Computed values

Q: What does hybrid DFT (HSE06) give for a neutral N vacancy (site 3 of 3) in HfTi7N4 (Imm2) (36-atom cell)?
A: The near-Fermi-level density of states (DOS, window half-width ≈ 0.4 eV) is 0.382 states/eV per atom.

Task: estimate the MACE-MPA-0 (machine-learned potential) result for cubic CoMoTiHf (F4̄3m, no. 216).
Answer: aggregate compressional wave velocity VP 4.976 km/s, speed of sound (shear waves, polycrystal) 2.618 km/s and Debye temperature (elastic) 348.4 K

Q: What does r2SCAN+rVV10 give for neutral antisite silicon on the copper sublattice (site 1 of 3) in trigonal Cu₃NiSr₂Si₂ (P3m1, no. 156) (32-atom cell)?
A: The near-Fermi-level density of states (DOS, window half-width ≈ 0.4 eV) is 0.386 states/eV per atom.

Task: estimate the MS0 result for Sr2AgGa (Amm2).
Answer: near-Fermi-level density of states (DOS, window half-width ≈ 0.2 eV) 0.778 states/eV per atom and average electron speed at the Fermi level 4.274 10⁵ m/s

Q: What does DFT (PBEsol) give for a substitutional tantalum atom in fcc Ir (1 in 27)?
A: The ΔE_sub is -2.4 eV.

Task: estimate the DFT (PBEsol) result for the (101̄0) hexagonal AlPtTh surface (P6̄2m, no. 189) (18.7 Å film).
Answer: surface energy γ 1.7 J m-2

Task: estimate the HISS result for Hf2NbCN2 (I4mm).
Answer: near-Fermi-level density of states (DOS, window half-width ≈ 0.4 eV) 0.257 states/eV per atom

Q: What does BEEF-vdW give for titanium at the tin position in NiAs-type CuSn (1 in 16) (remark: doubtful: the run may have ended in a false, metastable or unconverged electronic or spin state)?
A: The total spin moment per cell is 0.002 μB and the maximum site-projected spin moment is 0.000 μB.

Task: estimate the hybrid DFT (HSE06) result for the (010) monoclinic PtBa₂As₂ surface (C2/m, no. 12) (4.3 Å film).
Answer: calculated smallest direct gap 0.888 eV

Q: What does r2SCAN+D3(BJ) give for lanthanum at the zirconium position in monoclinic ZrGe₂O₆ (C2/c, no. 15) (1 in 4)?
A: The ΔE_sub is 3.2 eV.

Task: estimate the DFT (r2SCAN) result for orthorhombic Pt₄Zr₃Si₄ (Immm, no. 71).
Answer: a-axis lattice constant 4.025 angstrom, cell parameter along the b axis 6.802 angstrom, cell length c 13.05 angstrom, mass density 10.84 g/cm^3, mean nearest-neighbour (NN) spacing 2.519 angstrom and average bond length from Zr to its 6 closest atoms 2.877 angstrom

Task: estimate the hybrid DFT (HSE06) result for the (110) tetragonal Rh₅Y₄Ca surface (P4/mmm, no. 123) (4.8 Å film) (remark: doubtful: it includes the strain energy of another functional's geometry).
Answer: surface energy γ 1.2 J m-2

Task: estimate the MACE-MPA-0 (machine-learned potential) result for a neutral gold-site vacancy in hexagonal In₃AuPd₅ (P6₃/mcm, no. 193) (36-atom cell, from the pure elements).
Answer: formation enthalpy 0.7 eV

Task: estimate the hybrid DFT (HSE06) result for tetragonal ScY₄S₄ (I4/m, no. 87).
Answer: calculated bandgap energy 0.0 eV

Q: What does DFT (r2SCAN) give for N substituting for O in Cs4RuO4 (I4/m) (1 in 16) (remark: not the ground state)?
A: The a-axis lattice constant is 8.650 angstrom, the cell length c is 5.935 angstrom, the average distance from the impurity site to its closest neighbour is 1.716 angstrom and the per-atom volume change ΔV/V0 is 0.251 %.

Q: What does hybrid DFT (HSE06) give for rhombohedral NiCoLa₂O₆ (R3̄, no. 148)?
A: The maximum site-projected spin moment is 1.611 μB.

Q: What does hybrid DFT (HSE06) give for the (001) orthorhombic VZnO₃ surface (Pnma, no. 62) (10.1 Å film) (remark: doubtful: it includes the strain energy of another functional's geometry)?
A: The surface energy γ is 1.1 J m-2.

Task: estimate the PET-MAD-S 1.6 (machine-learned potential) result for lead at the germanium position (next to 6 Pd and 3 Sc) in trigonal PdScGe (P31m, no. 157) (1 in 9).
Answer: ΔE_sub 1.2 eV

Q: What does DFT (PBEsol) give for the (100) tetragonal CuCeOS surface (P4/nmm, no. 129) (5.8 Å film)?
A: The surface energy γ is 1.0 J m-2.

Q: What does r2SCAN+rVV10 give for nickel at the iron position in tetragonal FeW₂B₂ (P4/mbm, no. 127) (1 in 6)?
A: The near-Fermi-level density of states (DOS, window half-width ≈ 0.4 eV) is 0.402 states/eV per atom, the spin polarization P close to the Fermi level is -4.93 %, the total spin moment per cell is 10.55 μB and the maximum site-projected spin moment is 2.074 μB.

Task: estimate the hybrid DFT (HSE06) result for lutetium at the scandium position in tetragonal Sc₂LaO₄ (I4₁/amd, no. 141) (1 in 8) (remark: doubtful: the cells may differ in a second way, such as a distortion that only some of them made, so their differences needn't come from the stated change).
Answer: near-Fermi-level density of states (DOS, window half-width ≈ 0.4 eV) 0.208 states/eV per atom

Task: estimate the DFT (PBEsol) result for tetragonal Al₄NiPtCu₂ (P4/mmm, no. 123).
Answer: speed of sound (shear waves, polycrystal) 2.691 km/s and Debye temperature (elastic) 383.6 K

Q: What does MACE-MPA-0 (machine-learned potential) give for rhombohedral SnNb₆Hf₆Si₃ (R3̄, no. 148)?
A: The E_f is -0.3 eV/atom.

Task: estimate the PET-OMat-S (machine-learned potential) result for lutetium at the barium position (12-fold site) in trigonal Nb₂SrBa₃O₉ (P3̄m1, no. 164) (1 in 9) (remark: doubtful: the cell's symmetry or starting geometry may have kept it from a lower structure).
Answer: ΔE_sub 0.4 eV

Task: estimate the PBE0 result for Ba2CdTeO6 (Fm-3m).
Answer: calculated largest gap near EF 3.604 eV and calculated gap between the highest occupied and lowest unoccupied levels 3.604 eV
In the lab, Ba2CdTeO6 (I4/m) shows a band gap of 3.3 eV (powder, diffuse reflectance).

Task: estimate the PET-OMAD-S (machine-learned potential) result for cubic SnRhZrLi (F4̄3m, no. 216).
Answer: cell volume per atom 16 A^3/atom

Task: estimate the DFT (r2SCAN) result for Cl substituting for O (site 4 of 4) in Ba3Sn2O7 (Cmmm) (1 in 14).
Answer: a-axis lattice constant 4.156 angstrom, cell length c 4.135 angstrom, average distance from the impurity site to its closest neighbour 3.371 angstrom and per-atom volume change ΔV/V0 15.65 %

Q: What does r2SCAN+D3(BJ)-ATM give for the (010) orthorhombic AgRbH₂Br₄ surface (I222, no. 23) (4.0 Å film)?
A: The surface energy γ is 0.1 J m-2.

Task: estimate the PET-OMat-S (machine-learned potential) result for a neutral platinum-site vacancy in orthorhombic Ni₇Pt₂FeMn₂ (Cmmm, no. 65) (24-atom cell, from the pure elements).
Answer: formation enthalpy 2.3 eV

Task: estimate the hybrid DFT (HSE06) result for the (101̄1) rhombohedral SnLiAs surface (R3̄m, no. 166) (10.8 Å film) (remark: doubtful: it includes the strain energy of another functional's geometry).
Answer: surface energy γ 0.3 J m-2

Task: estimate the DFT (PBEsol) result for a neutral platinum-site vacancy (next to 4 Pd and 8 Pt) in tetragonal SnPdPt₆ (P4/mmm, no. 123) (32-atom cell, from the pure elements).
Answer: formation enthalpy 1.7 eV

Task: estimate the DFT (r2SCAN) result for the (001) orthorhombic CaAs₂ surface (Pnma, no. 62) (20.7 Å film).
Answer: mean nearest-neighbour (NN) spacing 2.683 angstrom, film thickness (nucleus to nucleus) 19.21 angstrom and closest atom–atom distance 2.473 angstrom